Computed values

Task: estimate the DFT (r2SCAN) result for Ta at the Nb position (Ta_{Nb}) (site 3 of 3) in Nb3WV2C6 (Pm) (site fraction 1/6).
Answer: lattice constant a 5.364 Å, lattice constant b 3.085 Å, lattice constant c 7.502 Å, mean distance from the doped site to its 6 nearest neighbours 2.208 Å and change in volume per atom -0.083 %

Task: estimate the hybrid DFT (HSE06) result for Ag at the Cu position (Ag_{Cu}) in YCuTe2 (P2/m) (25% Ag-doped).
Answer: lattice constant a 7.041 Å, lattice constant b 4.375 Å, lattice constant c 7.570 Å, mean distance from the doped site to its 4 nearest neighbours 2.771 Å and change in volume per atom 2.865 %

In the lab, Sc6TeO12 (R-3) shows a = 9.245, c = 8.734 Å (rhombohedral, 298 K, powder XRD).
Q: What does hybrid DFT (HSE06) give for Sc6TeO12 (R-3)?
A: The lattice constant a is 9.245 Å and the lattice constant c is 8.721 Å.

Task: estimate the DFT (r2SCAN) result for In at the Si position (In_{Si}) (6-fold site) in Sn2GeSi3N8 (C2/m) (site fraction 1/6).
Answer: lattice constant a 10.29 Å, lattice constant b 5.949 Å, lattice constant c 5.925 Å, mean distance from the doped site to its 6 nearest neighbours 2.202 Å and change in volume per atom 3.982 %

Task: estimate the DFT (r2SCAN) result for P at the S position (P_{S}) (site 1 of 3) in Pb2SSe (Pm) (site fraction 1/12).
Answer: lattice constant a 6.074 Å, lattice constant b 6.075 Å, lattice constant c 9.576 Å, mean distance from the doped site to its 6 nearest neighbours 2.920 Å and change in volume per atom -0.754 %

Q: What does DFT (r2SCAN) give for Au at the Pt position (Au_{Pt}) (7-fold site) in SrPt3Si2 (P63/mmc) (site fraction 1/18)?
A: The lattice constant a is 4.197 Å, the lattice constant c is 14.65 Å, the mean distance from the doped site to its 7 nearest neighbours is 2.702 Å and the change in volume per atom is 0.468 %.

Task: estimate the DFT (r2SCAN) result for Cr at the Mo position (Cr_{Mo}) (site 1 of 2) in Ta4NbMo2C7 (Cm) (site fraction 1/6).
Answer: lattice constant a 10.43 Å, lattice constant b 3.131 Å, lattice constant c 9.400 Å, mean distance from the doped site to its 6 nearest neighbours 2.170 Å and change in volume per atom -0.363 %

Task: estimate the DFT (r2SCAN) result for Fe at the Ge position (Fe_{Ge}) in chalcopyrite zinc germanium diarsenide (I-42d) (site fraction 1/8).
Answer: lattice constant a 5.655 Å, lattice constant c 11.22 Å, mean distance from the doped site to its 4 nearest neighbours 2.399 Å and change in volume per atom -0.474 %

Task: estimate the hybrid DFT (HSE06) result for Mg2CdZnSe4 (P3m1).
Answer: lattice constant a 4.201 Å, lattice constant c 13.72 Å, density 4.293 g/cm³, mean distance to the nearest neighbour 2.548 Å and shortest distance between two atoms 2.473 Å

Q: What does DFT (r2SCAN) give for Co substituting for Fe in FeZnSn2O6 (R3) (1 in 4) (remark: doubtful: the cells may differ in a second way, such as a distortion that only some of them made, so their differences needn't come from the stated change)?
A: The lattice constant a is 5.317 Å, the lattice constant c is 14.08 Å and the change in volume per atom is -0.346 %.

Q: What does DFT (r2SCAN) give for Ta at the Al position (Ta_{Al}) in H-phase Ti2AlN (site fraction 1/8)?
A: The lattice constant a is 2.972 Å, the lattice constant c is 13.74 Å, the mean distance from the doped site to its 12 nearest neighbours is 2.920 Å and the change in volume per atom is 0.463 %.

Task: estimate the DFT (r2SCAN) result for Ni at the Au position (Ni_{Au}) (6-fold site) in YAu5 (F-43m) (5% Ni-doped).
Answer: lattice constant a 7.714 Å, mean distance from the doped site to its 6 nearest neighbours 2.593 Å and change in volume per atom -1.714 %